DFT results

With PBEsol, we obtain for a freestanding sheet of SnMgO2 (ε_biax = +2% in plane) (remark: doubtful) an electron effective mass of 0.83 mₑ. Calculations on HfGe2SiO8 in Imm2 (at 4 GPa) with r2SCAN yield a lattice constant a of 6.209 Å, a length of lattice vector b of 6.358 Å, a unit-cell edge length c of 5.839 Å, a calculated density of 6.914 g/cm3, a mean nearest-neighbor separation of 1.836 Å and a mean distance d_avg of the 6 nearest atoms from the Hf site of 2.020 Å. Calculations on Al3Nb3N8 in R-3m with PET-OMAD-S (machine-learned potential) yield a bulk elastic modulus of 216 GPa. With WC, we obtain for Ba2ScGaO4F2 in I4/mmm (+1% biaxial strain in the (110) plane) an electron effective mass of 0.46 mₑ. Calculations on InGaN2 in P3m1 (uniaxial strain ε = -1.5% along [11-20]) with PBEsol yield a lattice constant a of 3.355 Å, a unit-cell edge length c of 5.516 Å, a calculated density of 6.633 g/cm3, a mean nearest-neighbor separation of 1.988 Å, a minimum first-shell distance around In of 2.098 Å and a maximum first-shell bond length around indium of 2.169 Å. With r2SCAN+rVV10, we obtain for SnBiSbTe4 in R3m a density of states within about 0.2 eV of the Fermi energy of 0.222 states/eV per atom. Calculations on Sr2TiNbO6 in P4/mmm with vdW-DF-cx yield a density of states within about 0.2 eV of the Fermi energy of 0.191 states/eV per atom. Calculations on TiTaNbN3 in Imm2 (+1.2% biaxial strain parallel to (010)) with PBE yield a computed E_gap of 0.0 eV. Calculations on Cs2SnCdI6 in P4/m (+0.75% biaxial strain parallel to (100)) with PBEsol yield a direction-averaged hole mass mh (harmonic mean) of 0.320 mₑ. Calculations on InAgO in P4/mmm with LDA yield a bulk elastic modulus of 98 GPa. Experiment gives YTaO4 (C2/c) a band gap of 5.0 eV (transmittance). With HSE03, we obtain for M'-type yttrium tantalate a computed smallest direct gap of 5.775 eV. With PBE, we obtain for CoCu3 in P-6m2 a net spin moment of 0.4 Bohr magnetons per atom.